Computed values

Task: estimate the DFT-r2SCAN result for monoclinic Ca3In8 intermetallic (C2/m, no. 12).
Answer: ε2^inter(3 eV) 11 and ε2^inter(5 eV) 3.4

Task: estimate the r²SCAN+rVV10 result for monoclinic Tl2TbScTe4 (thallium terbium scandium telluride) (P2/m, no. 10).
Answer: effective electron mass in the a direction 0.51 mₑ, b-axis electron effective mass 0.64 mₑ and effective mass of electrons along the ab-plane normal 24 mₑ

Task: estimate the DFT-r2SCAN result for Sc2Pd6Pt (Fmmm).
Answer: mean Bader atomic volume of scandium 9.8 Å3, mean Bader atomic volume of palladium 17.3 Å3 and mean Bader atomic volume of platinum 19.1 Å3

Task: estimate the DFT-r2SCAN result for tetragonal Ca2NiIn8 intermetallic (P4/mmm, no. 123).
Answer: width of the photon-energy range with hyperbolic dispersion 0.00 eV and mean interband ε″ (800–2500 nm) 64

Q: What does r²SCAN+rVV10 give for tetragonal Ag4AuTe5 (silver gold telluride) (I4/m, no. 87)?
A: The ε2^inter(0.5 eV) is 124, the ε2^inter(0.75 eV) is 59, the ε2^inter(1 eV) is 27, the ε2^inter(1.25 eV) is 13, the ε2^inter(1.5 eV) is 6.6 and the ε2^inter(2 eV) is 3.0.

Task: estimate the r²SCAN+U+rVV10 result for triclinic C1 Fe1 O5 (P1, no. 1).
Answer: net spin moment 0.0 μ_B/atom

Q: What does r²SCAN+rVV10 give for monoclinic CoRh2Te6 (cobalt rhodium telluride) (C2/m, no. 12)?
A: The ε′(633 nm) is 1.9 and the imaginary dielectric function ε2(633 nm) is 20.

Q: What does DFT-r2SCAN give for orthorhombic W3CrB4 (tungsten chromium boride) (Amm2, no. 38)?
A: The stiffness coefficient c11 is 557 GPa, the stiffness coefficient c12 is 200 GPa, the stiffness coefficient c13 is 202 GPa, the stiffness coefficient c22 is 533 GPa, the stiffness coefficient c23 is 222 GPa and the stiffness coefficient c33 is 560 GPa.

Q: What does DFT-r2SCAN give for trigonal Cs1 K1 O3 Te1 (P-3m1, no. 164)?
A: The electron effective mass is 1.60 mₑ.

Q: What does DFT-HSE06 give for orthorhombic RbK2AgBr4 (rubidium potassium silver bromide) (Cmcm, no. 63)?
A: The calculated smallest direct band-gap energy Eg,dir is 4.22 eV and the bandgap calculated with spin–orbit coupling (SOC) is 4.16 eV.

Q: What does GW (G0W0@r²SCAN) give for monoclinic LiPrO2 (lithium praseodymium oxide) (P21/c, no. 14) (remark: 4f levels left out)?
A: The calculated smallest direct band-gap energy Eg,dir is 6.02 eV, the renormalisation factor Z at the valence-band maximum is 0.76 and the QP renormalization factor Z_CBM is 0.83.

Q: What does DFT-r2SCAN give for Sc4Ir7Si6 (Im-3m)?
A: The partial DOS of Sc 3d states at EF per eV and Sc atom is 0.44, the partial DOS of Ir 5d states at EF per eV and Ir atom is 0.41 and the partial DOS of Si 3p states at EF per eV and Si atom is 0.14.

Task: estimate the DFT-r2SCAN result for orthorhombic Ni5Al3Si2 (nickel aluminum silicide) (Cmcm, no. 63).
Answer: partial DOS of Ni 3d states at EF per eV and Ni atom 0.39, partial DOS of Al 3p states at EF per eV and Al atom 0.18 and partial DOS of Si 3p states at EF per eV and Si atom 0.22

Q: What does DFT-r2SCAN give for monoclinic Y2HfO5 (yttrium hafnium oxide) (C2/c, no. 15)?
A: The calculated energy band gap is 5.2 eV.

Task: estimate the r²SCAN+rVV10 result for monoclinic C6H4Cl3N (P21, no. 4).
Answer: atomic volume 13 Å³ per atom
In the lab, it shows a volume of 13.11 Å³/atom (100 K, diffraction).

Task: estimate the DFT-r2SCAN result for tetragonal Ge1 Sb2 Ti5 (I4/mcm, no. 140).
Answer: E_f -0.7 eV atom⁻¹

Task: estimate the DFT-r2SCAN result for rhombohedral Al1 Na1 Nb1 O12 P3 (R3c, no. 161).
Answer: Vzz at the Na nucleus -1.01 ×10²¹ V/m², asymmetry parameter of the electric field gradient at Na 0.00, magnitude of the Na quadrupole coupling constant 2.54 MHz, highest-frequency Na NQR line 1.27 MHz, Vzz at the Al nucleus -0.063 ×10²¹ V/m² and asymmetry parameter of the electric field gradient at Al 0.00

Task: estimate the r²SCAN+U result for hexagonal vanadium(III) phosphate (P63mc, no. 186).
Answer: electron effective mass 3.10 mₑ

Q: What does DFT-r2SCAN give for MnRh5 (Amm2)?
A: The Mn 3d orbital occupancy per atom is 5.5, the centroid of the occupied Mn 3d PDOS (EF = 0) is -2.98 eV, the Rh 4d orbital occupancy per atom is 8.2 and the centroid of the occupied Rh 4d PDOS (EF = 0) is -3.08 eV.

Task: estimate the r²SCAN shifted to the HSE06 gap result for orthorhombic La2UO6 (lanthanum uranium oxide) (Immm, no. 71).
Answer: n (E ∥ a, λ = 589 nm) 2.37, refractive index along the b axis at 589 nm 2.34 and refractive index n in the crystallographic c direction at λ = 589 nm 2.38

Q: What does DFT-r2SCAN give for monoclinic Mg2Pd3Ga2 intermetallic (C2/m, no. 12)?
A: The N(EF) is 0.27 per eV per atom.

Task: estimate the DFT-r2SCAN result for tetragonal Pd3CuAu12 intermetallic (P4/mmm, no. 123).
Answer: closest Au–Au contact distance 2.82 Å, minimum Cu–Au interatomic distance 2.82 Å and minimum Pd–Au interatomic distance 2.87 Å

Task: estimate the r²SCAN+rVV10 result for monoclinic Br4 Ga1 I1 Pb1 (C2/m, no. 12).
Answer: E_above_hull 70 meV/atom, cohesive energy (E_coh) 2.78 eV atom⁻¹, ρ_calc 4.39 g/cm3 and E_form (SOC) -0.813 eV atom⁻¹

Task: estimate the DFT-r2SCAN result for orthorhombic Sr6GaSi2 (strontium gallium silicide) (Immm, no. 71).
Answer: closest Si–Si contact distance 2.41 Å, minimum Sr–Si interatomic distance 3.19 Å and minimum Sr–Ga interatomic distance 3.43 Å

Q: What does DFT-r2SCAN give for CaLaMgSn (F-43m)?
A: The partial DOS of Ca 3d states at EF per eV and Ca atom is 0.78, the partial DOS of La 5d states at EF per eV and La atom is 1.51, the partial DOS of La 4f states at EF per eV and La atom is 0.21, the partial DOS of Sn 5s states at EF per eV and Sn atom is 0.054 and the partial DOS of Sn 5p states at EF per eV and Sn atom is 0.16.

Task: estimate the DFT-r2SCAN result for Mo2Co3Si Laves phase.
Answer: N(EF) 1.00 per eV per atom

Task: estimate the DFT-r2SCAN result for cubic ScBe13 intermetallic (Fm-3c, no. 226).
Answer: atomic volume 9 Å³ per atom

Task: estimate the DFT-r2SCAN result for rhombohedral MgPtO3 (magnesium platinum oxide) (R3c, no. 161).
Answer: ratio of bulk to shear moduli (K/G) 2.11, P-wave velocity VP 6.23 km/s, shear sound velocity 3.36 km/s, average acoustic velocity 3.75 km/s, TD 509 K and κph,min 1.5 W/m-K

Q: What does DFT-r2SCAN give for orthorhombic O5 Si1 Zn2 (Imm2, no. 44)?
A: The hole effective mass along the b axis is 7.2 mₑ, the a-axis hole mass mh,a is 8.2 mₑ and the m*h,∥c is 35 mₑ.

Q: What does DFT-r2SCAN give for rhombohedral Ca2 O6 Sb1 Y1 (R3, no. 146)?
A: The Y 4d orbital occupancy per atom is 1.3, the DOS-weighted average of E − E_VBM over occupied Y 4d states is -2.12 eV, the Sb 5s orbital occupancy per atom is 0.7, the DOS-weighted average of E − E_VBM over occupied Sb 5s states is -6.96 eV, the Sb 5p orbital occupancy per atom is 1.1 and the DOS-weighted average of E − E_VBM over occupied Sb 5p states is -3.78 eV.

Q: What does DFT-r2SCAN give for V2CoSi (Ama2)?
A: The stiffness coefficient c44 is 121 GPa, the stiffness coefficient c55 is 117 GPa and the stiffness coefficient c66 is 105 GPa.

Task: estimate the DFT-r2SCAN result for hexagonal BaZrZn4 intermetallic (P6/mmm, no. 191).
Answer: unscreened Drude plasma frequency ħω_p 3.07 eV, minimum unscreened plasma energy over polarizations 1.72 eV, lowest plasmon excitation energy 11.33 eV, absorptance averaged over the solar spectrum in the opaque limit 47 %, visible light transmittance of a 10 nm film 25 % and width of the photon-energy range with hyperbolic dispersion 0.00 eV